First-principles data

wurtzite GaN (10-10) [#186], 11.2 Å film | MS2 | E_vac − E_CBM: 4.19 eV [experiment: electron affinity = 4.06 eV ((10-10) face, scanning tunnelling spectroscopy in vacuum)]